DFT results

1. Ag₂HfSO₆ (R3, rhombohedral): SevenNet-l3i5 (machine-learned potential) lowest zone-center optical phonon frequency (negative if imaginary) 13.37 1/cm
2. La₂AlSi (Amm2, orthorhombic): DFT (PBEsol) volume per atom 26.2 A^3/atom
3. NiAu₂ (Cmmm, orthorhombic): AM05 calculated band-gap energy 0.00 eV
4. Mn₂RhN (P6̄m2, hexagonal): SevenNet-0 (machine-learned potential) polycrystalline shear modulus in the Voigt-Reuss-Hill approximation 56.25 GPa, aggregate Young's modulus Y (VRH) 159.1 GPa, elastic stiffness constant C11 365.7 GPa, elastic stiffness constant C12 262.4 GPa, elastic stiffness constant C13 270.5 GPa, elastic stiffness constant C33 472.9 GPa
5. Hf2NbSnS8 (P2/m): HSE06+D3(BJ) calculated band-gap energy 0.00 eV
6. Co2Ru2NiAg (Amm2): DFT (PBEsol) calculated density 10.86 g cm⁻³, mean NN distance 2.511 Å, a 3.590 Å, b 3.705 Å, unit cell dimension c 11.19 Å, ⟨dNN⟩ (Ru site, 12-fold coordination) 2.582 Å
7. PbCdSe2 (P3m1): DFT (r2SCAN) electron band mass 0.37 m_e
8. KCuH₃ (I4/mmm, tetragonal), in the KAuH₃ lattice: PET-OMat-S (machine-learned potential) polycrystalline shear modulus in the Voigt-Reuss-Hill approximation 7.58 GPa, aggregate Young's modulus Y (VRH) 14.90 GPa, elastic stiffness constant C11 13.95 GPa, elastic stiffness constant C12 -2.63 GPa, elastic stiffness constant C13 0.76 GPa, elastic stiffness constant C33 19.17 GPa
9. Si₆H₂₂N₂O₆P₂ (P2₁/c, monoclinic): r2SCAN+D3(BJ) (remark: doubtful) mh* (harmonic average over directions) 3.686 m_e
10. double perovskite MgLa₂GeO₆: DFT (PBEsol) electron band mass 2.24 m_e
11. Pb₅SiO₈ (P1̄, triclinic): rev-vdW-DF2 ΔHf -1.50 eV per atom
12. MoIrCo₆ (P4/mmm, tetragonal): DFT-LDA magnetic moment per atom 0.30 Bohr magnetons per atom
13. V2Mn3Al (Cmmm): MS-B86bl (remark: doubtful) calculated band-gap energy 0.00 eV
14. Al₃Ga₃S₆TeSe₂ (Cm, monoclinic), under biaxial strain of +3% in the (001) plane: hybrid DFT (HSE06) calculated Eg^dir 1.655 eV, mh* (harmonic average over directions) 0.873 m_e, E_strain 9.846 meV per atom, mean biaxial stress (tension positive) 2.229 GPa
15. Sc₅Pt₄Ga (P4/mmm, tetragonal): HSE12s calculated band-gap energy 0.00 eV
16. In4GaPAs4 (Imm2): DFT (r2SCAN) (remark: doubtful: the gap is so narrow that the bands may be inverted) mh* (harmonic average over directions) 0.057 m_e
17. Pd₆PbSb (Cm, monoclinic): DFT (r2SCAN) density of states within about 0.4 eV of the Fermi energy 0.427 states/eV per atom, energy relative to the ordered P4/mmm structure -0.416 meV per atom
18. TiRuPtAl (I4̄m2, tetragonal): DFT (r2SCAN) volume per atom 14.4 A^3/atom
19. C₅H₈Se₃ (C2/c, monoclinic): SevenNet-l3i5+D3(BJ) (machine-learned potential) ΔHf 0.01 eV per atom
20. Ti₃Ir₂NiPb₂Si (Amm2, orthorhombic), in the Ti₃Ir₂NiGa₂Si lattice: DFT-LDA density of states within about 0.2 eV of the Fermi energy 0.873 states/eV per atom
21. UO₃ (P2₁2₁2₁, orthorhombic), applied [100]–[010] shear of +5.4%: hybrid DFT (HSE06) calculated band-gap energy 3.78 eV [measured: unstrained UO3 (Pm-3m): band gap = 2.17 eV (experimental value quoted from Idriss)]
22. KLi₂Pb₂Cl₈ (P1̄, triclinic): AM05 (remark: doubtful: it includes the strain energy of another functional's geometry) ΔHf -1.39 eV per atom
23. chalcopyrite CuAlSe2 (I-42d): DFT (r2SCAN) bulk elastic modulus 72 GPa [measured: bulk modulus = 84 GPa (chalcopyrite)]
24. FeCo₅Cd₂ (I4/mmm, tetragonal): MACE-MPA-0 (machine-learned potential) elastic stiffness constant C44 97.41 GPa, Poisson's ratio (Voigt–Reuss–Hill average) 0.325, polycrystalline longitudinal sound velocity 5.065 km s⁻¹, polycrystalline transverse sound velocity 2.579 km s⁻¹, Debye temperature from elastic wave velocities 361.3 K
25. NaTlGeF₆ (F4̄3m, cubic): DFT (PBEsol) a 8.277 Å, calculated density 4.848 g cm⁻³, mean NN distance 2.000 Å
26. Hf₅As₄ (I4/m, tetragonal): DFT (r2SCAN) calculated density 9.817 g cm⁻³, mean NN distance 2.676 Å, a 10.48 Å, unit cell dimension c 3.675 Å, ⟨dNN⟩ (As site, 6-fold coordination) 2.734 Å
27. InSiTe₃, two-dimensional (2D) nanosheet: evGW0@r2SCAN calculated Eg^dir 2.130 eV
28. Co2Si3 (P-4c2): DFT (PBEsol) calculated density 5.667 g cm⁻³, mean NN distance 2.220 Å, a 5.340 Å, unit cell dimension c 8.309 Å, avg. 1NN shell distance (Si site) 2.305 Å
29. TaPt (Pm-3m): MACE-MPA-0 (machine-learned potential) (remark: doubtful: the cell is unstable against strain in DFT) elastic stiffness constant C11 127.8 GPa, elastic stiffness constant C12 240.1 GPa, elastic stiffness constant C44 61.23 GPa
30. Y3O4Br (P4/mmm): DFT (PBEsol) volume per atom 16.7 A^3/atom
31. Ta₃Ag₂ (I4/mmm, tetragonal): DFT (r2SCAN) density of states within about 0.2 eV of the Fermi energy 0.577 states/eV per atom
32. Sn₂Zn₂TeSSe₂ (P3m1, trigonal), P = 2 GPa: hybrid DFT (HSE06) calculated Eg^dir 0.286 eV